{"formula": "(211)-oriented Cu5 Ga3 La2 surface", "sg": "#72", "xc": "r2SCAN meta-GGA", "E_vac − E_F [eV]": 3.59}
{"formula": "(101)-oriented T′-La2CuO4 surface", "sg": "#139", "xc": "r2SCAN meta-GGA", "E_vac − E_F [eV]": 4.97}
{"formula": "(100)-oriented Mg3 Rh1 Sn1 surface", "sg": "#63", "xc": "DFT (PBEsol)", "E_vac − E_F [eV]": 4.02}
{"formula": "(105)-oriented Be4 Ti1 surface", "sg": "#139", "xc": "r2SCAN meta-GGA", "E_vac − E_F [eV]": 4.06}
{"formula": "(100)-oriented Au2 Ba1 Pd3 surface", "sg": "#65", "xc": "r2SCAN meta-GGA", "E_vac − E_F [eV]": 4.19}
{"formula": "(100)-oriented rocksalt HoTe surface", "xc": "r2SCAN+rVV10", "E_vac − E_F [eV]": 3.28}
{"formula": "(102)-oriented B1 Ga1 Ta4 surface", "sg": "#124", "xc": "r2SCAN meta-GGA", "E_vac − E_F [eV]": 4.28}
{"formula": "(10-14)-oriented Al1 B8 Nb1 Sc2 surface", "sg": "#191", "xc": "r2SCAN meta-GGA", "E_vac − E_F [eV]": 4.12}
{"formula": "(112)-oriented Th2 Tl1 surface", "sg": "#140", "xc": "r2SCAN meta-GGA", "E_vac − E_F [eV]": 3.40}
{"formula": "(001)-oriented Ir1 La1 Sc1 surface", "sg": "#129", "xc": "r2SCAN+rVV10", "E_vac − E_F [eV]": 2.70}
{"formula": "cherepanovite (RhAs)", "case": "(101) face", "xc": "DFT (PBEsol)", "E_vac − E_F [eV]": 5.05}
{"formula": "Y2Pd4Zn3", "sg": "Cmce", "case": "(021) surface", "xc": "r2SCAN meta-GGA", "E_vac − E_F [eV]": 4.02}
{"formula": "(111)-oriented C3 Cr7 surface", "sg": "#62", "case": "no spin", "xc": "DFT (PBEsol)", "E_vac − E_F [eV]": 4.41}
{"formula": "(211)-oriented Ga1 Ir2 Mn1 surface", "sg": "#225", "xc": "r2SCAN meta-GGA", "E_vac − E_F [eV]": 4.58}
{"formula": "Nb6RhPd", "sg": "Pm-3", "case": "(201) surface", "xc": "r2SCAN meta-GGA", "E_vac − E_F [eV]": 4.00}
{"formula": "(131)-oriented C2 Hf2 Ta1 surface", "sg": "#15", "xc": "r2SCAN meta-GGA", "E_vac − E_F [eV]": 3.77}
{"formula": "(001)-oriented As1 Cu2 surface", "sg": "#129", "xc": "r2SCAN meta-GGA", "E_vac − E_F [eV]": 4.86}
{"formula": "ThHf2N3", "sg": "P-3m1", "case": "(10-13) surface", "xc": "r2SCAN meta-GGA", "E_vac − E_F [eV]": 2.66}
{"formula": "(13-1)-oriented Ge1 Si1 Ti1 surface", "sg": "#15", "xc": "DFT-LDA", "E_vac − E_F [eV]": 4.41}
{"formula": "(010)-oriented Ag2 Li1 Mg2 surface", "sg": "#63", "xc": "r2SCAN meta-GGA", "E_vac − E_F [eV]": 3.19}
{"formula": "(110)-oriented B2 Ni5 surface", "sg": "#15", "case": "no spin", "xc": "DFT (PBEsol)", "E_vac − E_F [eV]": 4.80}
{"formula": "(100)-oriented Ga2 Rh2 Sr1 surface", "sg": "#70", "xc": "r2SCAN meta-GGA", "E_vac − E_F [eV]": 3.74}
{"formula": "C54 TiSi2", "sg": "Fddd", "case": "(001) surface", "experiment": "TiSi2 (Fddd): work function = 4.53 eV (photoemission in ultrahigh vacuum)", "xc": "r2SCAN meta-GGA", "E_vac − E_F [eV]": 3.61}
{"formula": "TaCu", "sg": "P4/nmm", "case": "(001) surface", "xc": "r2SCAN meta-GGA", "E_vac − E_F [eV]": 3.66}